Task: estimate the GGA-PBE result for Al5As5GaP [P3m1] ((0001) in-plane biaxial strain of -2.25%).
Answer: lattice parameter a 3.658 Å, c 18.61 Å, volumetric mass density 4.700 g/cm³, average nearest-neighbor distance 2.604 Å, minimum distance from P to its nearest neighbors 2.551 Å and maximum first-shell bond length around phosphorus 2.555 Å

Task: estimate the GGA-PBEsol result for CuMgZn [Imma] ((001) in-plane biaxial strain of -0.8%).
Answer: lattice parameter a 4.954 Å, b 4.999 Å, c 7.066 Å, volumetric mass density 5.816 g/cm³, average nearest-neighbor distance 2.628 Å and minimum distance from Mg to its nearest neighbors 2.914 Å

Q: What does GGA-PBEsol give for ordered Pb3P0.5As1.5 [R-3m] ((0001) in-plane biaxial strain of +1.5%)?
A: The lattice parameter a is 9.744 Å, the c is 11.87 Å, the volumetric mass density is 7.652 g/cm³, the average nearest-neighbor distance is 2.937 Å, the minimum distance from As to its nearest neighbors is 2.963 Å and the maximum first-shell bond length around arsenic is 3.012 Å.

Task: estimate the GGA-PBE result for PbGe9 [Imm2].
Answer: lattice parameter a 4.154 Å, b 20.85 Å, c 5.915 Å, volumetric mass density 5.582 g/cm³, average nearest-neighbor distance 2.523 Å and minimum distance from Pb to its nearest neighbors 2.704 Å

Task: estimate the GGA-PBEsol result for Ni2PtSi4Ti [Pm] ([001] axis strained uniaxially by -0.75%).
Answer: lattice parameter a 5.635 Å, b 3.099 Å, c 6.119 Å, volumetric mass density 7.347 g/cm³, average nearest-neighbor distance 2.358 Å and minimum distance from Ni to its nearest neighbors 2.305 Å

Task: estimate the GGA-PBE result for AlCo2CuO4 [C2/m] ((001) in-plane biaxial strain of -2%).
Answer: lattice parameter a 11.38 Å, b 2.823 Å, c 5.053 Å, volumetric mass density 5.614 g/cm³, average nearest-neighbor distance 1.868 Å and minimum distance from Al to its nearest neighbors 1.843 Å

Q: What does r²SCAN give for β-Ag2Te [P21/c] ((010) in-plane biaxial strain of +1.6%)?
A: The lattice parameter a is 8.123 Å, the b is 4.420 Å, the c is 9.197 Å, the volumetric mass density is 8.132 g/cm³, the average nearest-neighbor distance is 2.900 Å and the minimum distance from Te to its nearest neighbors is 2.904 Å.
In the lab, Ag2Te (monoclinic beta phase, P21/c) shows a = 8.162, b = 4.467, c = 8.973 Å (P21/c setting, on the paper's own axes). In the lab, unstrained Ag2Te (hessite, P21/c) shows a density of 8.5 g/cm³.

Task: estimate the GGA-PBE result for ordered Sn0.8Ge0.2Se0.2Te0.8 [R3m] (P = 4.5 GPa).
Answer: lattice parameter a 4.297 Å, c 52.80 Å, volumetric mass density 6.707 g/cm³, average nearest-neighbor distance 2.994 Å, minimum distance from Te to its nearest neighbors 2.918 Å and maximum first-shell bond length around tellurium 3.142 Å

Task: estimate the GGA-PBE result for Mn3P5Sr4 [Amm2].
Answer: lattice parameter a 18.12 Å, b 4.159 Å and c 7.220 Å

Task: estimate the GGA-PBEsol result for BiSc2InN4 [P4/mmm] (-1% biaxial strain in the (001) plane).
Answer: lattice parameter a 4.629 Å, c 4.753 Å, volumetric mass density 7.659 g/cm³, average nearest-neighbor distance 2.315 Å, minimum distance from Sc to its nearest neighbors 2.315 Å and maximum first-shell bond length around scandium 2.376 Å

Q: What does PBE+D3(BJ) give for GeSc2Se2Te2 [R3m]?
A: The lattice parameter a is 3.750 Å, the c is 45.99 Å, the volumetric mass density is 5.121 g/cm³, the average nearest-neighbor distance is 2.681 Å, the minimum distance from Ge to its nearest neighbors is 2.607 Å and the maximum first-shell bond length around germanium is 2.838 Å.

Q: What does r²SCAN give for CoP [Pnma]?
A: The lattice parameter a is 5.023 Å, the b is 3.249 Å, the c is 5.506 Å, the volumetric mass density is 6.646 g/cm³, the average nearest-neighbor distance is 2.178 Å and the shortest interatomic distance involving Co is 2.178 Å.
Experiment gives CoP (Pnma) a = 5.6 Å (oP8, on the paper's own axes) and a density of 6.24 g/cm³ (MnP type).

Q: What does GGA-PBE give for K2YAuCl6 [Fm-3m]?
A: The lattice parameter a is 10.71 Å, the volumetric mass density is 3.119 g/cm³ and the average nearest-neighbor distance is 2.868 Å.

Q: What does rev-vdW-DF2 give for As2Ge2Te5 [P-3m1] (P = 2 GPa)?
A: The lattice parameter a is 4.107 Å, the c is 16.33 Å, the volumetric mass density is 6.495 g/cm³, the average nearest-neighbor distance is 2.891 Å, the minimum distance from Ge to its nearest neighbors is 2.927 Å and the maximum first-shell bond length around germanium is 2.950 Å.
Experimentally, As2Ge2Te5 (trigonal, P-3m1) at ambient pressure has a = 4.084, c = 17.01 Å and a density of 6.3 g/cm³ (X-ray density).

Task: estimate the GGA-PBEsol result for WTi3Si4 [Pm] (+0.5% uniaxial strain along [100]).
Answer: lattice parameter a 4.947 Å, b 3.650 Å, c 6.333 Å, volumetric mass density 6.385 g/cm³, average nearest-neighbor distance 2.460 Å and minimum distance from Si to its nearest neighbors 2.388 Å

Q: What does GGA-PBEsol give for TiAl3-type Ga3Nb (P = 5 GPa)?
A: The lattice parameter a is 3.733 Å, the c is 8.570 Å, the volumetric mass density is 8.398 g/cm³, the average nearest-neighbor distance is 2.640 Å, the minimum distance from Ga to its nearest neighbors is 2.640 Å and the maximum first-shell bond length around gallium is 2.842 Å.
Experimentally, Ga3Nb (I4/mmm) at ambient pressure has a = 3.803 Å.

Task: estimate the GGA-PBEsol result for Ag3Cu2NiSn2 [Pm] ((001) in-plane biaxial strain of +3%).
Answer: lattice parameter a 5.091 Å, b 4.607 Å, c 5.558 Å, volumetric mass density 9.515 g/cm³, average nearest-neighbor distance 2.693 Å and minimum distance from Ni to its nearest neighbors 2.606 Å

Task: estimate the GGA-PBEsol result for NaBaCeSbO6 [F-43m] (-1% uniaxial strain along [111]).
Answer: lattice parameter a 8.384 Å, volumetric mass density 5.840 g/cm³ and average Poisson strain 0.394 %

Task: estimate the PBE+U result for CrGeO5Pb [C2/c].
Answer: lattice parameter a 6.912 Å, b 9.080 Å, c 7.252 Å and angle between the a and c axes of the conventional cell 114.0 °

Task: estimate the DFT-LDA result for AuInSn [Cm] (+1% biaxial strain in the (001) plane).
Answer: lattice parameter a 15.51 Å, b 4.659 Å, c 6.464 Å, volumetric mass density 10.18 g/cm³, average nearest-neighbor distance 2.815 Å and minimum distance from Au to its nearest neighbors 2.796 Å

Task: estimate the GGA-PBEsol result for ordered Ge0.5Si5.5C [R3m] ((0001) in-plane biaxial strain of +1.2%).
Answer: lattice parameter a 3.675 Å, c 63.20 Å, volumetric mass density 2.733 g/cm³, average nearest-neighbor distance 2.173 Å, minimum distance from Ge to its nearest neighbors 2.315 Å and maximum first-shell bond length around germanium 2.377 Å

Q: What does GGA-PBEsol give for K2WO4 [C2/m] (at 3 GPa)?
A: The lattice parameter a is 12.09 Å, the b is 5.873 Å, the c is 7.235 Å, the volumetric mass density is 4.612 g/cm³, the average nearest-neighbor distance is 2.017 Å and the minimum distance from O to its nearest neighbors is 1.785 Å.
Experiment gives K2WO4 (C2/m) a = 12.39, b = 6.105, c = 7.56 Å (crystal structure determination, on the paper's own axes). Experiment gives K2WO4 (monoclinic, C2/m) at ambient pressure a density of 4.208 g/cm³.

Q: What does GGA-PBEsol give for B20 CoGe [P213]?
A: The lattice parameter a is 4.568 Å, the volumetric mass density is 9.166 g/cm³ and the average nearest-neighbor distance is 2.361 Å.
Experimentally, it has a = 4.631 Å (cubic B20 (FeSi type), powder, earlier published value). Experimentally, CoGe (Ni3Sn4 type, C2/m) has a density of 8.24 g/cm³ (pycnometric).

Task: estimate the GGA-PBEsol result for Al3Sc2Ta2 [P6/mmm] ((0001) in-plane biaxial strain of -0.5%).
Answer: lattice parameter a 5.204 Å, c 5.276 Å, volumetric mass density 7.150 g/cm³, average nearest-neighbor distance 2.694 Å, minimum distance from Ta to its nearest neighbors 2.521 Å and maximum first-shell bond length around tantalum 3.258 Å